When Mn2CoAl (space group F-43m) (+3% biaxial strain in the (110) plane) is calculated with DFT-r2SCAN (remark: doubtful: the run may have ended in a false, metastable or unconverged electronic or spin state), the maximum site-projected spin moment is 3.692 Bohr magnetons. When rhombohedral KDyTe₂ (space group R3̄m) is calculated with PBEsol+U, the maximum site-projected spin moment is 5.025 Bohr magnetons. We ran AM05 on rhombohedral Ba₂OsBiO₆ (space group R3̄) (at p = 3 GPa) (remark: not the ground state) and found that its maximum site-projected spin moment is 1.966 Bohr magnetons. When tetragonal AgCuAsO₄ (space group I4̄) ([100], [001] shear strain component = +4.5%) is calculated with DFT-PBEsol, the maximum site-projected spin moment is 0.507 Bohr magnetons, the E(ε) − E(0) is 1.891 meV atom⁻¹ and the shearing stress (τ) is 1.022 GPa. When hexagonal Mg₂V₃O₈ (space group P6₃mc) is calculated with HISS, the maximum site-projected spin moment is 0.850 Bohr magnetons. When monoclinic CuB₂O₄ (space group C2/c) is calculated with DFT-PBEsol (remark: not the ground state), the maximum site-projected spin moment is 0.635 Bohr magnetons. When MnGa2S4 (space group I-4) (+3% biaxial strain in the (001) plane, other dimensions held) is calculated with DFT-HSE06, the maximum site-projected spin moment is 4.535 Bohr magnetons, the E(ε) − E(0) is 10.57 meV atom⁻¹ and the mean in-plane normal stress in the tension-positive convention is 2.401 GPa. We ran rVV10 on monoclinic CuSe₂O₅ (space group C2/c) (remark: not the ground state) and found that its maximum site-projected spin moment is 0.599 Bohr magnetons. Measurements on it find an ordered moment of 0.52 μB (monoclinic, single crystal, for Cu, 6 K, single-crystal neutron diffraction). We ran DFT-HSE06 on tetragonal NaTbO₂ (space group I4₁/amd) (+1% (001) biaxial strain) and found that its maximum site-projected spin moment is 5.883 Bohr magnetons. When tetragonal Rb₂MoF₄Br₂ (space group I4/mmm) is calculated with DFT (LDA), the maximum site-projected spin moment is 1.516 Bohr magnetons. When tetragonal GdOF (space group P4/nmm) is calculated with DFT (LDA), the maximum site-projected spin moment is 6.890 Bohr magnetons. When rhombohedral LiSmS₂ (space group R3̄m) ([0001], [112̄0] shear strain component = +1.12%) is calculated with HISS, the maximum site-projected spin moment is 4.999 Bohr magnetons. When tetragonal TmBi₂O₄Br (space group P4/mmm) (-0.75% (001) biaxial strain) is calculated with HISS (remark: doubtful: the run may have ended in a false, metastable or unconverged electronic or spin state), the maximum site-projected spin moment is 1.948 Bohr magnetons. When Sc3VN4 (space group Cmmm) is calculated with DFT-PBEsol (remark: doubtful: two programs disagree under PBEsol), the maximum site-projected spin moment is 0.372 Bohr magnetons. When trigonal CsKBaMnBr₆ (space group P3m1) is calculated with DFT (LDA), the maximum site-projected spin moment is 4.268 Bohr magnetons. We ran DFT-HSE06 on orthorhombic Li₃CoO₄ (space group Cmmm) (remark: not the ground state) and found that its maximum site-projected spin moment is 1.506 Bohr magnetons.